First-principles data

trigonal CdSb₂ in P3̄m1 by DFT-r2SCAN => average DOS within approximately ±0.4 eV of the Fermi level 0.426 states/eV per atom
(0001) trigonal Ti₆Al₂O surface in P3̄m1, 9.3-Å-thick slab by DFT-r2SCAN => surface formation energy 2.41 J/m²
TlMnCl3 in Pnma by DFT-HSE06 => maximum spin magnetic moment on a single atom 4.590 μB [observed: TlMnCl3 (phase not stated): ordered moment = 4.7 μB (for Mn, 4.2 K, neutron diffraction)]
tetragonal YAu₄Sn in P4/mmm, neutral Sn-site vacancy, simulation box of 24 atoms by DFT-r2SCAN => average DOS within approximately ±0.4 eV of the Fermi level 0.359 states/eV per atom
(001) orthorhombic Y₂Te₃ surface in Fddd, 12.9-Å-thick slab by DFT-HSE06 => E_vac − E_CBM 3.70 eV
rhombohedral Ti₃PtSe₆ in R3̄, neutral Se-site vacancy, supercell size: 30 atoms, reference: pure elements by r2SCAN+SOC (remark: doubtful: it includes the strain energy of another functional's geometry) => defect formation energy 2.52 eV
tetragonal Si₅C in P4̄m2, S-on-C substitution, 1 of 8 replaced by DFT-HSE06 => energy of substitution -0.20 eV
orthorhombic W₂Ru₄IrPt in Amm2 by RPA@r2SCAN => enthalpy of formation -0.27 eV atom⁻¹
trigonal HfPt₂S₂Se₄ in P3m1, neutral Se-site vacancy (site 3 of 4), simulation box of 36 atoms by r2SCAN+D3(BJ) => mean outward displacement of first-shell atoms from the defect site 0.064 Å, largest displacement of a host atom 0.092 Å
monoclinic BaSr₄Ca₈ in C2/m by DFT-PBEsol => Θ_D (elastic) 162.4 K
(101̄0) hexagonal TiNiGa surface in P6̄2m, 5.8-Å-thick slab by DFT-r2SCAN => computed band gap E_g 0.00 eV
rock-salt ZnO in Fm-3m, V substituting for Zn, 12.5% V by BLYP (remark: doubtful: the moment doesn't fit the electron count, so bands are partly filled on this k-mesh) => net magnetic moment of the simulation cell (spin only) 2.837 μB, maximum spin magnetic moment on a single atom 2.543 μB
(101̄1) rhombohedral RuIr₄ surface in R3̄m, 9.3-Å-thick slab by DFT-r2SCAN => surface formation energy 3.11 J/m²
ScZr2Fe in P4mm, neutral Zr-on-Fe antisite, 32-atom cell by r2SCAN+rVV10 => average DOS within approximately ±0.4 eV of the Fermi level 1.062 states/eV per atom, degree of spin polarisation around E_F -10.24 %, net magnetic moment of the simulation cell (spin only) 4.386 μB, maximum spin magnetic moment on a single atom 1.844 μB
trigonal Mg₂Cd₂S₃Te in P3m1, Sb-on-Te substitution, 1 of 4 replaced by BEEF-vdW => energy of substitution 1.24 eV
GeAs2Te4 in R-3m, S substituting for Ge, 1 in 4 by mBEEF (remark: doubtful: it includes the strain energy of another functional's geometry) => energy of substitution 1.49 eV
(110) tetragonal Sc₂InAlN₄ surface in P4/mmm, 11.1-Å-thick slab by r2SCAN+D3(BJ)-ATM => E_vac − E_CBM 3.12 eV
AgGaP2Se4S2 in C2 by mTASK => median of the energy distribution of optical transitions 6.428 eV
tetragonal CaRuPtSi₂ in I4̄m2, Ga-on-Si substitution, 1 of 10 replaced by DFT-r2SCAN => energy of substitution 0.57 eV
cubic Ca₄Cd₃Ag in Im3̄m by DFT-r2SCAN => average DOS within approximately ±0.4 eV of the Fermi level 0.660 states/eV per atom, formation energy referenced to the Pm3̄m phases of CaAg and CaCd 13.11 meV atom⁻¹
tetragonal NiRh₂S₄ in I4₁/amd by DFT-HSE06 => average DOS within approximately ±0.4 eV of the Fermi level 0.442 states/eV per atom
orthorhombic WMo₃Cu₂Al₁₀ in Cmmm by DFT-r2SCAN => average DOS within approximately ±0.4 eV of the Fermi level 0.130 states/eV per atom
perovskite YTiO3 in Pnma by DFT-HSE06 => computed largest spacing between adjacent energy levels near the Fermi level 2.878 eV, computed energy separation between the highest filled and lowest empty states 2.077 eV, maximum spin magnetic moment on a single atom 0.844 μB [observed: band gap = 1.0 eV (perovskite, Mott insulator), ordered moment = 0.753 μB (for Ti, 2 K, neutron powder diffraction)]
monoclinic CuAsO₂ in C2 by DFT-PBEsol => orientationally averaged electronic relative permittivity ε_r,∞ 5.437, static refractive index n(0) averaged over directions 2.332